DFT results

rhombohedral GaF3 by optB88-vdW → volume 11.3 Å³ per atom [measured: volume 11.77 Å³/atom (293 K, diffraction)]
TaBGe2 (space group R3m), constrained to the VBGe2 lattice by PBE → mean distance to the nearest neighbour 2.483 Å, mean distance from the Ta site to its 4 nearest neighbours 2.394 Å
Zr6SiGeO16 (space group C2) by PBE → volume 11.1 Å³ per atom
SrCaPbTiO6 (space group I-4), -2.25% biaxial strain parallel to (001) by PBEsol → lattice constant a 5.464 Å, lattice constant c 8.299 Å, density 6.418 g/cm³, mean distance to the nearest neighbour 2.064 Å, shortest distance from Ti to its first shell of neighbours 1.920 Å, longest distance from Ti to its first shell of neighbours 1.979 Å
PtSi (space group P213) by PET-OMat-S (machine-learned potential) → volume 15.4 Å³ per atom [measured: PtSi (Pnma): volume 14.95 Å³/atom (diffraction)]
RuNiCu (space group I4mm) by PBE → density of states within about 0.2 eV of the Fermi level 1.275 states/eV per atom, mean Fermi velocity 2.736 10⁵ m/s
Mo2Cr2CN3 (space group P3m1), +1.5% biaxial strain parallel to (10-10) by PBEsol (remark: doubtful) → density of states within about 0.2 eV of the Fermi level 0.513 states/eV per atom
PbHgSSe (space group R3m) by LDA → energy of formation -0.28 eV per atom
ordered Cd0.5Hg0.5S (space group P-4m2) by r2SCAN → lowest optical phonon at the zone centre (negative if imaginary) 28.91 cm⁻¹
TiO2(B) (space group C2/m), -1% uniaxial strain parallel to [010] by PBE (remark: doubtful) → hole mass (harmonic mean over directions) 3.836 m_e [measured: unstrained TiO2 (anatase, I41/amd): hole mass 0.8 m_e (298 K)]
LaPt2GeSn (space group Pmm2) by PBEsol → density 11.58 g/cm³, mean distance to the nearest neighbour 2.704 Å, lattice constant a 4.459 Å, lattice constant b 4.467 Å, lattice constant c 10.37 Å, mean distance from the Sn site to its first shell of neighbours 2.628 Å
HfTi3Se5O3 (space group Pmm2), on the lattice of HfTa3Se5O3 by PBE → density of states within about 0.4 eV of the Fermi level 0.297 states/eV per atom
Na2VO3 (space group Cmc21), constrained to the Na2SiO3 lattice by r2SCAN → largest spin moment on one atom 0.982 μB
ordered Sn0.5Ge0.5S, sheet, uniaxial strain of +1.5% in the sheet plane, transverse to the shortest primitive vector by rev-vdW-DF2 → ionization potential 5.05 eV
elpasolite K2NaFeF6 by PBE+U → net moment 0.50 μB per atom
GaS, sheet by PBEsol → lowest optical phonon at the zone centre (negative if imaginary) 67.45 cm⁻¹
ZrSn3S8, sheet, uniaxial strain of +1.5% in the sheet plane, transverse to the shortest primitive vector by PBE0@PBE → theoretical smallest direct gap 2.781 eV
YNbPtZn (space group Pm) by PBE → volume 19.5 Å³ per atom
HfTiS4, sheet, on the lattice of HfTiSe4 by optB88-vdW → ionization potential 6.75 eV
ThSbTe (space group P4/nmm), +1% biaxial strain parallel to (100) by PBEsol (remark: doubtful) → density of states within about 0.2 eV of the Fermi level 0.497 states/eV per atom
ordered TiSi0.5Ge0.5 (space group Pmmm), +1.2% biaxial strain parallel to (100) by LDA → volume 14.7 Å³ per atom
Ti2Ni2InP (space group R3m) by PBE → elastic constant C33 225.5 GPa, elastic constant C44 67.37 GPa
Pb6SSe2Te3 (space group C2/m) by LAK (remark: doubtful: it includes the strain energy of another functional's geometry) → energy of formation -0.52 eV per atom
Hf3S5Te, sheet, under an in-plane biaxial strain of +1.5% by PET-OMat-S+D3(BJ) (machine-learned potential) → energy relative to the unstrained cell 4.616 meV/atom, mean in-plane stress, positive in tension 1.254 N/m
AlP (space group P63/mmc) by HSE06 → theoretical smallest direct gap 1.814 eV [measured: AlP (zincblende, F-43m): smallest direct gap 3.63 eV (4 K, optical)]
cubic ZrO2 (space group Fm-3m) by MACE-MPA-0 (machine-learned potential) → volume 11.4 Å³ per atom [measured: volume 10.99 Å³/atom (diffraction)]
InAlN2 (space group P3m1), +3% uniaxial strain along [0001] by PBEsol → mean transverse strain -0.746 %
TaWSe4 (space group C2/m), +2% uniaxial strain parallel to [001] by optB88-vdW (remark: doubtful) → density of states within about 0.4 eV of the Fermi level 0.459 states/eV per atom
HfZr2N3 (space group P-6m2), -0.5% biaxial strain parallel to (0001) by PBEsol → density of states within about 0.4 eV of the Fermi level 0.259 states/eV per atom, energy relative to the unstrained cell 1.234 meV/atom, mean in-plane stress, positive in tension -3.085 GPa
wurtzite AlN, +2.4% uniaxial strain parallel to [0001] by PBEsol → energy relative to the unstrained cell 5.924 meV/atom, uniaxial stress, positive in tension 7.819 GPa
PtPdGeSi (space group Pm), +1% biaxial strain parallel to (010) by vdW-DF-cx → density of states within about 0.2 eV of the Fermi level 0.253 states/eV per atom
Cd2MgS3 (space group P3m1), +1.2% biaxial strain parallel to (0001) by GLLB-SC → hole mass (harmonic mean over directions) 0.500 m_e